Computed values

formula & symmetry & case & expt. & theory & volume [Å³/atom] \\
\hline
In2Al2As3P & R3m & - & - & DFT (r2SCAN) & 24.9 \\
H2SO4 (sulfuric acid) & C2/c & at 3 GPa & H2SO4 (C2/c) at ambient pressure: volume 11.15 Å³/atom (diffraction) & rVV10 & 9.6 \\
roquesite (copper indium sulfide) & - & +3% biaxial strain in the (001) plane & unstrained CuInS2 (I-42d): volume 21.22 Å³/atom (diffraction) & DFT-LDA & 20.6 \\
CaGaAlS4 & Cmcm & - & - & DFT (PBEsol) & 22.4 \\
AlBN2 & R3m & at 20 GPa & - & DFT (r2SCAN) & 7.6 \\
Pd2PtSn & P4/mmm & -1.5% biaxial strain in the (001) plane & - & LAK & 17.0 \\
Rb2PdCuF6 & Fm-3m & - & - & DFT (PBEsol) & 14.3 \\
PbZn4Se2Te3 & R3m & - & - & DFT (PBEsol) & 28.6 \\
FeRu3Ga12 & Amm2 & +1.2% biaxial strain in the (001) plane & - & DFT (PBEsol) & 17.1 \\
TaNiSi & C2/m & - & - & SevenNet-0 (machine-learned potential) & 13.7 \\
MgZrIrIn & F-43m & -1.5% biaxial strain in the (001) plane & - & r2SCANh & 17.7 \\
Ni2Ag3 & R-3m & - & - & SevenNet-l3i5 (machine-learned potential) & 15.3 \\